## ordered Hg0.25Mg0.75S (space group No. 160)
GGA-PBEsol results
remark: without LO-TO splitting
ω_max(Γ): 384 cm^-1

## MgLaAg2Cu2 (space group P-3m1)
PET-MAD-S 1.6 (machine-learned potential) results
minimum optical phonon frequency ω_min at the Γ point (imaginary modes negative): 63.44 cm^-1

## Nb5WC3N3 (space group No. 156)
GGA-PBEsol results
remark: without LO-TO splitting
ω_max(Γ): 738 cm^-1

## Ga2Al2P3Sb (space group No. 8)
LDA results
remark: doubtful: it includes the strain energy of another functional's geometry
ΔHf: -0.36 eV/atom

## RbCaSbCl6 (space group P312)
r²SCAN results
electron effective mass: 1.27 m_0

## CrCl3 (space group No. 167)
r²SCAN results
minimum optical phonon frequency ω_min at the Γ point (imaginary modes negative): 121.8 cm^-1

## Li3Sb (space group No. 225), biaxially strained by +3% in the (001) plane
r²SCAN results
mean atomic volume: 18.0 Å^3/atom
experiment: unstrained Li3Sb (Fm-3m): volume = 17.64 Å³/atom (diffraction)

## La5ScRh2Zn4 (space group No. 107)
PET-MAD-S 1.6 (machine-learned potential) results
mean atomic volume: 23.7 Å^3/atom

## As2Te5 (space group Fdd2)
SCAN+rVV10 results
electron effective mass: 0.33 m_0

## BaLaMg2 (space group No. 123)
MS0 results
mean atomic volume: 35.2 Å^3/atom

## In2Ga2AlAs5 (space group I-4m2)
PET-OMAD-S (machine-learned potential) results
mean atomic volume: 24.9 Å^3/atom

## La2SeSF2 (space group No. 44)
DD-r2SCANH+SOC results
calculated band gap Eg: 2.82 eV

## Mn3Si (space group No. 194), using the Mn3Ge cell parameters
LDA results
magnetization M: 1.19 μB/atom

## Ga2AlP3 (space group I-4m2), at 6 GPa
LMBJ results
calculated band gap Eg: 2.26 eV

## PbCl2 (space group P21/m)
AM05 results
remark: without LO-TO splitting
ω_max(Γ): 190 cm^-1

## LaTiPd2 (space group P4/mmm)
LDA results
calculated band gap Eg: 0.00 eV